{"formula": "Al16O23", "sg": "C2, No. 5", "xc": "r2SCAN+rVV10", "hole self-trapping energy [eV]": 1.49, "ε_STH − ε_VBM [eV]": 2.94}
{"formula": "MgZr3C2N2", "sg": "R-3m", "xc": "r²SCAN", "net magnetic moment μ [μB/atom]": 0.0}
{"formula": "Ni2O3", "sg": "R-3, No. 148", "xc": "r2SCANh", "calculated E_g (direct) [eV]": 2.01, "volumetric mass density [g/cm³]": 6.15, "decomposition energy (negative if stable) [meV per atom]": 38, "measured": "Ni2O3 (phase not stated): density 4.83 g/cm³"}
{"formula": "MgBeGaF7", "sg": "P2_13, No. 198", "xc": "a hybrid's calculation of manganese's light (HSE06 ΔSCF on r2SCAN+U's structure, scaled to measurement)", "Mn²⁺ emission energy [eV]": 2.49}
{"formula": "Cs3CaMgZnAs3", "sg": "Aem2, No. 39", "xc": "HSE06+D3", "E_form [eV/atom]": -0.8}
{"formula": "Y18Al13Zr18N27", "sg": "P-3m1, No. 164", "case": "treated as non-magnetic", "xc": "r²SCAN", "E_form [eV/atom]": -1.5}
{"formula": "MgCu3", "sg": "R-3m, No. 166", "xc": "r²SCAN", "E_form [eV/atom]": -0.1}
{"formula": "K2MgGe", "sg": "Cmcm, No. 63", "xc": "r²SCAN", "volume per atom [A^3/atom]": 35}
{"formula": "Lu2OF4", "sg": "Pmc21", "xc": "HSE06", "calculated band gap E_g [eV]": 7.4}
{"formula": "CaY4AgAlBi", "sg": "Fmmm", "case": "neutral Bi vacancy", "xc": "r²SCAN", "net magnetic moment of the vacancy supercell relative to the pristine supercell [Bohr magnetons]": 0.00}
{"formula": "Sc3Ti3N5", "sg": "P2_1/c, No. 14", "xc": "r²SCAN", "volumetric mass density [g/cm³]": 4.63, "decomposition energy (negative if stable) [meV per atom]": 31, "cohesive energy per atom [eV/atom]": 6.47, "DOS at E_F [per eV per atom]": 0.31}
{"formula": "KB4CN3", "sg": "P-6m2, No. 187", "case": "(0001) surface", "xc": "r²SCAN", "surface energy [J m-2]": 0.4}
{"formula": "BaLuHO2", "sg": "P4/mmm", "xc": "DD-r2SCANH with spin-orbit coupling", "excess of the smallest direct bandgap over the fundamental bandgap at the DD-r2SCANH level [eV]": 0.38}
{"formula": "TiBeC", "sg": "P6_3/mmc, No. 194", "case": "(10-14) surface", "xc": "r²SCAN", "surface energy [J m-2]": 2.7}
{"formula": "LaCeLuPN5", "sg": "Fmmm, No. 69", "case": "(101) surface", "xc": "r²SCAN", "E_vac − E_VBM [eV]": 4.3}
{"formula": "GdBeScO4", "sg": "Pnma, No. 62", "xc": "r²SCAN", "remark": "the magnetic order is undecided", "largest local moment [Bohr magnetons]": 6.84, "magnetisation μ_0M [T]": 1.06, "min(E_non-FM) − E_FM [meV per magnetic atom]": 0.0}
{"formula": "Ca3Y2Ge5", "sg": "Cmcm, No. 63", "xc": "r²SCAN", "volume per atom [A^3/atom]": 24}
{"formula": "SrSeO3", "sg": "Pnma, No. 62", "xc": "G0W0@r2SCAN", "one-shot GW band gap [eV]": 6.62}
{"formula": "BaNd2CuO5", "sg": "P4/mbm, No. 127", "case": "(001) surface", "xc": "r²SCAN", "surface energy [J m-2]": 1.3}
{"formula": "UBC", "sg": "I4_1/amd, No. 141", "case": "(001) surface", "xc": "r²SCAN", "meta-GGA (r2SCAN) adsorption energy for *H [eV]": -0.39}
{"formula": "Rb6Cr2Se7", "sg": "C2, No. 5", "case": "(110) surface", "xc": "r2SCAN+rVV10", "surface energy [J m-2]": 0.3}
{"formula": "RbAg2Se2", "sg": "I4/mmm, No. 139", "xc": "r²SCAN", "volumetric mass density [g/cm³]": 5.79, "decomposition energy (negative if stable) [meV per atom]": 38, "DOS at E_F [per eV per atom]": 0.68}
{"formula": "Ag7V8O24", "sg": "Pm, No. 6", "xc": "r²SCAN", "volume per atom [A^3/atom]": 13}
{"formula": "ZrTaRu2", "sg": "P4/mmm, No. 123", "xc": "HSEsol", "largest local moment [Bohr magnetons]": 0.19, "magnetisation μ_0M [T]": 0.04}
{"formula": "Ti6Ta2Co17Al7", "sg": "Fm-3m, No. 225", "xc": "r²SCAN", "E_form [eV/atom]": -0.5}
{"formula": "HgHfO3", "sg": "R-3c", "xc": "r2SCANh", "net magnetic moment μ [μB/atom]": 0.0}
{"formula": "MgGe2SeCl4", "sg": "P3m1, No. 156", "case": "S(Cl)", "xc": "r2SCAN+rVV10, against HSE06's band edges", "dopant acceptor level above the VBM [eV]": 0.52, "ionisation energy of the defect's deepest level with respect to the closer band edge [eV]": 0.52}
{"formula": "Ta5Mo3AsSe15", "sg": "Cm", "xc": "r2SCAN+rVV10", "elastic shear modulus [GPa]": 31, "E-modulus [GPa]": 76}
{"formula": "BaPt2Au3", "sg": "P6/mmm", "case": "(11-21) surface", "xc": "r²SCAN", "remark": "perhaps lowered by a distortion", "surface energy [J m-2]": 1.0}
{"formula": "ZrTe", "sg": "I4_1md, No. 109", "case": "(103) surface", "xc": "r2SCAN+rVV10", "surface energy [J m-2]": 1.4}
{"formula": "BeAlGeN3", "sg": "Cmc2_1, No. 36", "xc": "HSE06", "calculated E_g (direct) [eV]": 4.72, "calculated energy gap including spin-orbit interaction [eV]": 4.71}
{"formula": "YNi3Ge3", "sg": "P4/nmm", "case": "(001) surface", "xc": "r²SCAN", "remark": "on (001), O next to Ge, H to Ni", "activation barrier E_a for dissociative adsorption of H2O(g) calculated with the r2SCAN functional [eV]": 0.88, "kinetic barrier to dissociation of surface-bound H2O with the r2SCAN meta-GGA [eV]": 1.02, "r2SCAN transition-state energy for H2O dissociation [eV]": 0.88, "dissociative chemisorption energy of H2O with fragments on neighbouring sites at the r²SCAN level [eV]": 0.00}